Calculated properties

[r²SCAN+rVV10] ZrNBr (P213): cell volume per atom = 17.1 A^3/atom; vs expt.: ZrNBr (Pmmn): volume = 21.37 Å³/atom (diffraction)
[DFT-r2SCAN] La₂Rh₄P₃ (I4̄m2): cell volume per atom = 17.9 A^3/atom
[DFT-r2SCAN] Sr₂FeIrO₆ (C2/m): cell volume per atom = 12.5 A^3/atom
[DFT-PBEsol] Li₂SrP₄O₁₂ (C2): cell volume per atom = 13.0 A^3/atom
[r²SCAN+rVV10] LuTeF (P63/mmc): cell volume per atom = 22.9 A^3/atom
[DFT-r2SCAN] ZrPtBe₂ (Fm3̄m): cell volume per atom = 13.0 A^3/atom
[r²SCAN+D4] SbAsF₈ (P1): cell volume per atom = 14.6 A^3/atom; vs expt.: SbAsF8 (P21/m): volume = 15.48 Å³/atom (diffraction)
[DFT-HSE06] KBaSeF (P4/nmm): cell volume per atom = 27.6 A^3/atom